[r2SCAN meta-GGA] Na3Ba3PBi2 (P31m): calculated largest energy gap near the Fermi level = 0.852 eV, calculated energy of the lowest unoccupied state relative to the highest occupied state = 0.852 eV
[HSE06 hybrid DFT] Pb3SnSe2Te2 (P4mm): calculated largest energy gap near the Fermi level = 0.293 eV, calculated energy of the lowest unoccupied state relative to the highest occupied state = 0.293 eV
[HSE06 hybrid DFT] RbHS (No. 63), neutral interstitial S, 24-atom simulation cell: calculated largest energy gap near the Fermi level = 3.839 eV, calculated energy of the lowest unoccupied state relative to the highest occupied state = 3.839 eV
[HSE06 hybrid DFT] Al7P2As3Sb2 (No. 160): calculated largest energy gap near the Fermi level = 0.928 eV, calculated energy of the lowest unoccupied state relative to the highest occupied state = 0.928 eV
[CAM-B3LYP] WMo3Se8 (No. 44): calculated largest energy gap near the Fermi level = 3.494 eV, calculated energy of the lowest unoccupied state relative to the highest occupied state = 3.494 eV
[r²SCAN+rVV10] BiTe2Br4 (P-1): calculated largest energy gap near the Fermi level = 1.099 eV, calculated energy of the lowest unoccupied state relative to the highest occupied state = 1.099 eV
[B3PW91] BaSrSi (No. 216): calculated largest energy gap near the Fermi level = 1.002 eV, calculated energy of the lowest unoccupied state relative to the highest occupied state = 1.002 eV
[HISS] KLaIn2Cl6 (No. 146), neutral vacancy on the Cl sublattice (site 2 of 2), 30-atom simulation cell: calculated largest energy gap near the Fermi level = 2.638 eV, calculated energy of the lowest unoccupied state relative to the highest occupied state = 1.079 eV, net spin magnetization integrated over the cell = 1 μ_B, largest atomic spin magnetic moment = 0.148 μ_B
[HISS] Ge3PO4F3 (No. 1), S dopant on an O site (site 3 of 4), doped with 6.25% sulfur: calculated largest energy gap near the Fermi level = 5.376 eV, calculated energy of the lowest unoccupied state relative to the highest occupied state = 5.376 eV
[BLYP] Sr2OsH6 (No. 225), neutral interstitial Os, 72-atom simulation cell (remark: doubtful: the moment doesn't fit the electron count, so bands are partly filled on this k-mesh): calculated largest energy gap near the Fermi level = 0.904 eV, calculated energy of the lowest unoccupied state relative to the highest occupied state = 0.000 eV
[HSE06 hybrid DFT] LiCl2 (No. 2): calculated largest energy gap near the Fermi level = 4.253 eV, calculated energy of the lowest unoccupied state relative to the highest occupied state = 4.253 eV
[DFT-LDA] AgSeF5 (Cc): calculated largest energy gap near the Fermi level = 2.912 eV, calculated energy of the lowest unoccupied state relative to the highest occupied state = 2.912 eV
[HSE06 hybrid DFT] GeSi11 (No. 157), neutral Li at an interstitial site, 36-atom simulation cell: calculated largest energy gap near the Fermi level = 0.874 eV, calculated energy of the lowest unoccupied state relative to the highest occupied state = 0.000 eV
[r2SCAN meta-GGA] CdZnSSe (No. 6), neutral vacancy on the S sublattice (site 4 of 4), 32-atom simulation cell: calculated largest energy gap near the Fermi level = 1.297 eV, calculated energy of the lowest unoccupied state relative to the highest occupied state = 1.297 eV; vs lab value: Cd0.5Zn0.5S0.5Se0.5 (wurtzite, P63mc): band gap = 2.45 eV (film, 300 K, optical transmission)
[HSE06 hybrid DFT] chalcopyrite-type ZnSnP2, Ni dopant on a Zn site, on 1 of 8 sublattice sites (remark: doubtful: a hybrid seldom loses a moment, so this one has probably kept a false state from its start): calculated largest energy gap near the Fermi level = 1.034 eV, calculated energy of the lowest unoccupied state relative to the highest occupied state = 0.000 eV, net spin magnetization integrated over the cell = 0.000 μ_B, largest atomic spin magnetic moment = 0.001 μ_B; vs lab value: undoped ZnSnP2 (I-42d): band gap = 1.66 eV
[HSE06 hybrid DFT] BeGePAs (I212121), neutral Be-on-As antisite, 64-atom cell: calculated largest energy gap near the Fermi level = 0.446 eV, calculated energy of the lowest unoccupied state relative to the highest occupied state = 0.446 eV, net spin magnetization integrated over the cell = 1 μ_B, largest atomic spin magnetic moment = 0.176 μ_B
[r²SCAN+rVV10] K2YSbTe4 (P2/m): calculated largest energy gap near the Fermi level = 1.494 eV, calculated energy of the lowest unoccupied state relative to the highest occupied state = 1.494 eV
[r²SCANh] B4 MgSe, Rh dopant on a Mg site, on 1 of 24 sublattice sites: calculated largest energy gap near the Fermi level = 2.258 eV, calculated energy of the lowest unoccupied state relative to the highest occupied state = 2.258 eV, net spin magnetization integrated over the cell = 3 μ_B, largest atomic spin magnetic moment = 1.942 μ_B; vs lab value: undoped MgSe (zinc blende, F-43m): band gap = 4.05 eV (300 K)
[r²SCAN+D3(BJ)] 6H-ZnS (P63mc), Au substituting for Zn (site 1 of 3), 1 in 24 (remark: doubtful: the moment doesn't fit the electron count, so bands are partly filled on this k-mesh): calculated largest energy gap near the Fermi level = 2.054 eV, calculated energy of the lowest unoccupied state relative to the highest occupied state = 0.000 eV; vs lab value: undoped ZnS (6H, P63mc): band gap = 3.84 eV
[rev-vdW-DF2] Ca2CrN3 (No. 2): calculated largest energy gap near the Fermi level = 0.753 eV, calculated energy of the lowest unoccupied state relative to the highest occupied state = 0.753 eV
[r²SCANh] WOCl4 (No. 79), Ta dopant on a W site, on 1 of 5 sublattice sites: calculated largest energy gap near the Fermi level = 2.403 eV, calculated energy of the lowest unoccupied state relative to the highest occupied state = 0.288 eV, net spin magnetization integrated over the cell = 1 μ_B, largest atomic spin magnetic moment = 0.181 μ_B
[HSE06 hybrid DFT] Ba2IrZnO6 (No. 225), Cl dopant on an O site, on 1 of 18 sublattice sites (remark: not the ground state; doubtful: the run may have ended in a false, metastable or unconverged electronic or spin state): calculated largest energy gap near the Fermi level = 0.772 eV, calculated energy of the lowest unoccupied state relative to the highest occupied state = 0.000 eV
[DFT (PBEsol)] SrZrO3 (No. 62), P dopant on an O site (site 2 of 2), doped with 8.33% phosphorus (remark: doubtful: the moment doesn't fit the electron count, so bands are partly filled on this k-mesh): calculated largest energy gap near the Fermi level = 1.089 eV, calculated energy of the lowest unoccupied state relative to the highest occupied state = 0.000 eV
[HSE06 hybrid DFT] B3P2Sb (P3m1), neutral P vacancy (site 4 of 4), 48-atom cell (remark: doubtful: the cell, or its vacuum, may be too small for this result): calculated largest energy gap near the Fermi level = 0.605 eV, calculated energy of the lowest unoccupied state relative to the highest occupied state = 0.605 eV, largest atomic spin magnetic moment = 0.362 μ_B
[CAM-B3LYP] K2CdCl4 (No. 12), Se dopant on a Cl site (next to 2 Cd), on 1 of 16 sublattice sites (remark: doubtful): calculated largest energy gap near the Fermi level = 5.099 eV
[optB88-vdW] r-BN (No. 160): calculated largest energy gap near the Fermi level = 4.145 eV, calculated energy of the lowest unoccupied state relative to the highest occupied state = 4.145 eV; vs lab value: optical gap = 5.95 eV (3-layer polytype, 8 K, micro-photoluminescence)
[HSE06 hybrid DFT] chalcopyrite CdGeAs2 (I-42d) (remark: doubtful): calculated largest energy gap near the Fermi level = 0.431 eV, calculated energy of the lowest unoccupied state relative to the highest occupied state = 0.431 eV; vs lab value: band gap = 0.52 eV (298 K)
[HSE06 hybrid DFT] PbSe2 (No. 58), neutral vacancy on the Se sublattice, 24-atom simulation cell: calculated largest energy gap near the Fermi level = 1.109 eV, calculated energy of the lowest unoccupied state relative to the highest occupied state = 1.109 eV
[r²SCAN+D3(BJ)-ATM] MgCd5S4Te2 (No. 8): calculated largest energy gap near the Fermi level = 1.274 eV, calculated energy of the lowest unoccupied state relative to the highest occupied state = 1.274 eV
[DD-RSH-CAM] La2PbCl2 (No. 164): calculated largest energy gap near the Fermi level = 0.651 eV, calculated energy of the lowest unoccupied state relative to the highest occupied state = 0.651 eV
[HSE06 hybrid DFT] InAlAsSb (No. 156), neutral As-on-In antisite, 36-atom simulation cell: calculated largest energy gap near the Fermi level = 0.507 eV, calculated energy of the lowest unoccupied state relative to the highest occupied state = 0.507 eV
[r2SCAN meta-GGA] Gd3InO6 (No. 148), Tl dopant on an In site (site 2 of 2), on 1 of 4 sublattice sites: calculated largest energy gap near the Fermi level = 3.052 eV, calculated energy of the lowest unoccupied state relative to the highest occupied state = 3.052 eV